First-principles data

FeIrAl2 (Fm-3m) by r2SCAN → calculated density 9.87 g/cm3, formation energy ΔEcp relative to the most competing phases 40 meV/atom, cohesive energy 5.38 eV per atom, total density of states (TDOS) at EF 0.57 per eV per atom
CuAlS2 (copper aluminum sulfide) (Pna21) by r²SCAN+rVV10 → E_f -0.97 eV per atom
RbInAsTe (Cmcm) by r²SCAN+rVV10 → calculated electronic band gap 1.05 eV
Sr16Te15 (strontium telluride) (Im-3m), spin-restricted by r²SCAN+rVV10 → average volume per atom 38.0 Å³ per atom
Ba3SiO (Pnma) by r²SCAN+rVV10 → bulk modulus 43 GPa
Ni5Ta3O12 (R3c) by r2SCAN (remark: the magnetic order is undecided) → magnetic moment 0.45 μB/atom
Hf2Te (hafnium telluride) (C2/m) by PBEsol → average volume per atom 25.2 Å³ per atom
Ra2P2S6 (R-3m) by r²SCAN+rVV10 → E_f -1.36 eV per atom
LaBeB3O7 (Pc) by HSE06 → average volume per atom 8.4 Å³ per atom
ScTi5N4 (scandium titanium nitride) (P-1) by r2SCAN → calculated electronic band gap 0.00 eV
CdZnTe2 (cadmium zinc telluride) (Pna21), (110) surface plane by r²SCAN+rVV10 → E_surf 0.37 J m-2
Cu2S (P43212) by HSE06 → calculated electronic band gap 1.78 eV; vs observed: Cu2S (γ): band gap 1.26 eV (80 K, indirect, converted from CdS, transmission and reflection)
LiGeSi7 (P-43m) by HSE06 → calculated density 2.72 g/cm3
KMgAs (P4/nmm), (100) surface, atoms: as cut by r²SCAN+rVV10 → ionisation potential from a semi-local functional 4.12 eV, semilocal EA 2.31 eV
LiTl11Pa4F32 (lithium thallium protactinium fluoride) (Imm2) by PBE0 → magnetic moment 0.00 μB/atom
La4LuON4(31-1) slab (C2/m) by r²SCAN+rVV10 → E_surf 1.13 J m-2
Sr2Ga3Ge (Fmmm), (111) surface by r2SCAN (remark: on (111), C next to Sr, H to Ga and Sr) → activation barrier Ea for CH4(ads) dissociation calculated with the r2SCAN functional 1.38 eV, r2SCAN activation energy for CH4 dissociation from the gas phase 1.22 eV, r2SCAN transition-state energy for CH4 dissociation 1.22 eV
rocksalt LaO(100) slab (Fm-3m) by r2SCAN → r²SCAN adsorption energy E_ads of molecularly adsorbed NH3 -0.71 eV
La3As5O12 (R3) by HSE06 → average volume per atom 16.7 Å³ per atom
GaSiAsTe2 (Cc) by HSE06 → calculated min. direct gap 1.28 eV, calculated band gap in the presence of spin-orbit coupling 0.95 eV, calculated density 5.03 g/cm3, formation energy ΔEcp relative to the most competing phases 92 meV/atom
Pt3B (platinum boride) (P6322), (10-10) surface plane by RPBE → work function Φ 5.20 eV
Ca7Mg16GeF48(11-1) slab (C2) by r2SCAN → E_surf 0.70 J m-2
CaSnTe2 (calcium tin telluride) (P4/nmm) by r²SCAN+rVV10 → E_f -1.10 eV per atom
CoNbO4 (cobalt niobium oxide) (I41md) by r2SCAN → E_f -2.17 eV per atom
Ir2Zn2B (iridium zinc boride) (Immm) by r2SCAN → magnetic moment 0.00 μB/atom
Zr3N4 (Pnma) by DD-r²SCANH with spin-orbit coupling → calculated electronic band gap 0.63 eV; vs observed: band gap 1.8 eV (optical absorption)
ThCl2 (thorium chloride) (P63/mmc) by HSE06+D3 → calculated electronic band gap 0.68 eV
Cu2BeSiS4(102) slab (I-42m), slab: large by the study of adsorption in HSE06 (starting from r²SCAN's structures) → E_ads of CO (HSE06) -0.54 eV
BaV10O15 (barium vanadium oxide) (Cmce) by r²SCAN+U → calculated density 5.24 g/cm3, formation energy ΔEcp relative to the most competing phases -23 meV/atom
MgZn4O5 (magnesium zinc oxide) (I-4) by HSE06 → calculated min. direct gap 2.91 eV, calculated density 5.10 g/cm3, formation energy ΔEcp relative to the most competing phases 29 meV/atom; vs observed: Zn0.8Mg0.2O (alloy, Fm-3m): smallest direct gap 4.73 eV (film, abstract says band gap)
Ti5Sn17O38(AsO6)(AsO4) (C2) by r²SCANh → E_f -2.08 eV per atom
RhPd2As6 (rhodium palladium arsenide) (Pbca) by r2SCAN → calculated density 7.84 g/cm3, formation energy ΔEcp relative to the most competing phases 31 meV/atom, cohesive energy 3.82 eV per atom, total density of states (TDOS) at EF 0.38 per eV per atom